Simulation summary

Calculations on PbZrO3 (lead zirconium oxide) (Pnma) with HSE06@PBE yield a calculated bandgap of 3.79 eV.

With PBEsol, we obtain for LuScTa2O8 (lutetium scandium tantalum oxide) (P2) (-2.25% biaxial strain in the (001) plane) a calculated bandgap of 4.17 eV.

Calculations on Cd4Zn3Se7 (cadmium zinc selenide) (Imm2) with TPSS yield a calculated bandgap of 0.83 eV.

Calculations on CsCl-type CuZr (-1% uniaxial strain along [110]) with revPBE yield a calculated bandgap of 0.00 eV.

Calculations on NaPO3 (sodium metaphosphate) (R-3c) (-3% biaxial strain in the (0001) plane) with PBE yield a calculated bandgap of 3.43 eV.

With WC, we obtain for a two-dimensional (2D) nanosheet of ordered W0.5Mo0.5Se2 (on the lattice of WMoS4) a calculated bandgap of 1.35 eV.

With PBEsol, we obtain for a two-dimensional (2D) nanosheet of PtS2 (platinum disulphide) (+1% biaxial strain in its plane) a calculated bandgap of 1.71 eV.

Calculations on VPtNi intermetallic (Pmmm) with PBEsol yield a calculated bandgap of 0.00 eV.

With PBE+D3(BJ), we obtain for ScSb3Se3Te3 (Cm) a calculated bandgap of 0.37 eV.

With r2SCAN, we obtain for antiperovskite Sr3NSb (Pm-3m) a calculated bandgap of 0.54 eV. Experiment gives Sr3NSb (Pm-3m) a band gap of 1.15 eV (powder, diffuse reflectance).

With PBE0@PBE, we obtain for a two-dimensional (2D) nanosheet of Sn2ZrPtS4Se4 (+3% uniaxial strain in its plane, at right angles to a shortest lattice vector) a calculated bandgap of 1.57 eV.

With PBE0@PBE, we obtain for Mg2CdPAs (P3m1) (remark: doubtful: the k-points may have missed a band edge, or a crossing of bands) a calculated bandgap of 1.80 eV.

With HSE06, we obtain for PbSnI4 (R-3m) (+1.5% biaxial strain in the (0001) plane, other dimensions held) a calculated bandgap of 2.57 eV.

With HSE06@PBE, we obtain for a sheet of As2S3 a calculated bandgap of 2.84 eV.

Calculations on δ-HAlO2 (Pmn2_1) with HSE06@PBE yield a calculated bandgap of 7.82 eV.

With B3LYP, we obtain for CsFeS2 (cesium iron sulfide) (Immm) (+3% biaxial strain in the (001) plane) a calculated bandgap of 2.78 eV.

Calculations on KYPt2As2 (Pmm2) (on the lattice of KYPt2Sb2) with r2SCAN yield a calculated bandgap of 0.00 eV.

Calculations on In2Ga3AlP6 (indium gallium aluminum phosphide) (P3m1) with WC yield a calculated bandgap of 0.78 eV.

Calculations on wurtzite LiF (P63mc) (+2% biaxial strain in the (0001) plane) with WC yield a calculated bandgap of 7.43 eV. As measured, unstrained LiF (Fm-3m) has a band gap of 13.6 eV (direct).

Calculations on LaNiSi (lanthanum nickel silicide) (I4_1md) (-1.5% biaxial strain in the (001) plane) with WC yield a calculated bandgap of 0.00 eV. Measurements on unstrained LaNiSi (I41md) find a band gap of 0 eV (a metal, no gap).

With HSE06, we obtain for Fe2SbTe (P-6m2) (-1.6% uniaxial strain along [0001]) a calculated bandgap of 0.00 eV.

With PBEsol, we obtain for Mn5Si3 (manganese silicide) (P6_3/mcm) (+3% biaxial strain in the (0001) plane, other dimensions held) a calculated bandgap of 0.00 eV. Experimentally, unstrained Mn5Si3 (P63/mcm) has a band gap of 0 eV (metallic, no gap).

Calculations on LiAgH2 (R-3m) with PW91 yield a calculated bandgap of 0.66 eV.

Calculations on YNi4Al intermetallic (P-6m2) (+2% biaxial strain in the (10-10) plane) with LDA yield a calculated bandgap of 0.00 eV.

With PBEsol, we obtain for Bi2PtSnO6 (bismuth platinum tin oxide) (R-3) a calculated bandgap of 0.00 eV.

Calculations on ZnIn2HfO6 (zinc indium hafnium oxide) (R-3) with HSE06@PBE yield a calculated bandgap of 3.72 eV.

With HSE06, we obtain for ordered RuGe0.25Si0.75 (R3) (+1.5% biaxial strain in the (0001) plane) (remark: doubtful) a calculated bandgap of 0.60 eV.

Calculations on cubic strontium zirconium oxide with GW (G0W0 from PBE) yield a calculated bandgap of 4.89 eV.

With r2SCAN+D3(BJ), we obtain for Tl4Ga4S3Se5 (P3m1) a calculated bandgap of 0.36 eV.

With r2SCANh, we obtain for Cu2O (dicopper oxide) (Pn-3m) a calculated bandgap of 1.68 eV. As measured, it has a band gap of 2.2 eV (direct).

With r2SCAN0, we obtain for ordered WS1.5Se0.5 (P3m1) a calculated bandgap of 2.11 eV.

With HSE06@PBE, we obtain for Ga2AlAs3 (P3m1) a calculated bandgap of 1.54 eV.